Calculations on Hf₃ZrS₅Se₃ (Pm) (+4.5% uniaxial strain along [100], other dimensions held) with GLLB-SC yield a calculated E_gap of 1.40 eV.
Calculations on YSc4N5 (C2/m) with r2SCAN+D3(BJ) yield a calculated E_gap of 0.37 eV.
Calculations on ordered Cd₀.₅Zn₀.₅O (P3m1) (-1% biaxial strain in the (0001) plane) with HSE yield a calculated E_gap of 1.45 eV.
Calculations on InGaAsSb (R3m) (on the lattice of InGaPSb) with PW91 yield a calculated E_gap of 0.00 eV.
With GGA-PBE, we obtain for Sc2AlInN4 (Pmm2) (-2.4% biaxial strain in the (001) plane) a calculated E_gap of 1.07 eV.
Calculations on wurtzite MgO (P63mc) (+4.5% shear strain between [11-20] and [1-100]) with GW (G0W0@PBEsol) yield a calculated E_gap of 5.71 eV. When unstrained MgO (phase not stated) is measured, the band gap is 7.8 eV (bulk value, approximate).
Calculations on MgS₃ (Pmm2) with GGA-PBE yield a calculated E_gap of 0.00 eV.
Calculations on ordered In₀.₅Ga₀.₅N (P3m1) (on the lattice of InAlN2) with PBE0 yield a calculated E_gap of 2.28 eV. When In0.5Ga0.5N (alloy, wurtzite, P63mc) is measured, the band gap is 1.75 eV (film, 295 K, optical absorption).